Calculated properties

We ran PBEsol on a (010)-oriented surface of Ni2Pd4Si3 in Amm2 (5.3 Å slab) and found that its work function is 4.80 eV.

We ran r2SCAN on a (001) film of AgCa (≈14-Å-thick layer) and found that its work function is 3.06 eV.

When a (100)-oriented surface of pyrite PdSe2 (6.2 Å slab) is calculated with LDA, the work function is 5.26 eV. Measurements on PdSe2 (puckered pentagonal layered, Pbca) find a work function of 4.88 eV (film, 20 layers, Kelvin probe force microscopy).

When a (11-20) film of Ag (≈7-Å-thick layer) is calculated with r2SCAN+D3(BJ), the work function is 4.20 eV.

We ran PBEsol on a (10-10)-oriented surface of CuPd3Sn4 in P-3m1 (10.7 Å slab) and found that its work function is 4.30 eV.

We ran LDA on a (110)-oriented surface of Ni3Sn4 in C2/m (3.9 Å slab) and found that its work function is 4.59 eV.

When a (110)-oriented surface of Pt2Mo-type Ni2V in Immm (8.1 Å slab) is calculated with LDA, the work function is 4.95 eV.

When a (10-10)-oriented surface of NiAs-type CuSn (3.6 Å slab) is calculated with PBEsol (remark: doubtful), the work function is 4.38 eV.